First-principles data

According to DFT (r2SCAN), V6MnFe3 [R-3m] has an average volume per atom of 13 A^3/atom.

According to DFT (r2SCAN), HgGa2O4 [Pnma] has an average volume per atom of 12 A^3/atom.

According to r²SCAN+rVV10, CdZnInSbTe2 [Cm] has an average volume per atom of 32 A^3/atom.

According to hybrid DFT (HSE06), chalcopyrite ZnSiSb2 has an average volume per atom of 28 A^3/atom.

At the r²SCAN+rVV10 level, ZnSb2 [P43212] shows an average volume per atom of 27 A^3/atom.

According to r²SCAN+U, MnHfO3 [R-3] has an average volume per atom of 12 A^3/atom.

According to HSE06+D3, CsZnInAs2 [P21/c] has an average volume per atom of 27 A^3/atom.

In the lab, LiCuO (I4/mmm) shows a volume of 11.50 Å³/atom (diffraction). According to DFT (r2SCAN), LiCuO [I4/mmm] has an average volume per atom of 11 A^3/atom.

According to r²SCAN+rVV10, hafnium molybdate (HfMo2O8) [P213] has an average volume per atom of 17 A^3/atom.

At the DFT (r2SCAN) level, PaOsGe [Pnma] shows an average volume per atom of 19 A^3/atom.

At the DFT (r2SCAN) level, Ir2AlSb3Te2 [Pc] shows an average volume per atom of 25 A^3/atom.

At the DFT (r2SCAN) level, LuTa2N2 [P-3m1] shows an average volume per atom of 13 A^3/atom.